La3Ga5SnO14 (P321): theory against experiment

Lattice constant c. Measurements give 5.146 Å (structure refinement). Calculations give 5.163 Å with HSE06 and 5.167 Å with r²SCAN.

Band gap. Measurements give 4.6 eV (langasite family). Calculations give 5.47 eV with GW (G₀W₀@r²SCAN), 4.97 eV with r²SCANh, 5.69 eV with evGW0@r²SCAN, 6.38 eV with DD-r²SCANH with spin-orbit coupling, 4.06 eV with EV93, 6.60 eV with DD-RSH-CAM with spin-orbit coupling, 4.02 eV with SCAN, 3.43 eV with vdW-DF3-opt1, 5.20 eV with HSE06, 4.04 eV with r²SCAN+rVV10, 3.41 eV with PBEsol, 5.28 eV with TASK and 4.12 eV with r²SCAN.

Lattice constant a. In the lab it is 8.251 Å (diffraction). Calculations give 8.281 Å with r²SCAN and 8.281 Å with HSE06.

Volume. Experiment gives 13.19 Å³/atom (diffraction). Calculations give 13.34 Å³/atom with r²SCAN, 13.67 Å³/atom with MACE-MPA-0 (machine-learned potential), 13.21 Å³/atom with r²SCAN+rVV10, 13.25 Å³/atom with r²SCANh, 13.57 Å³/atom with PET-OMAD-S (machine-learned potential), 13.33 Å³/atom with HSE06 and 13.2 Å³/atom with PBEsol.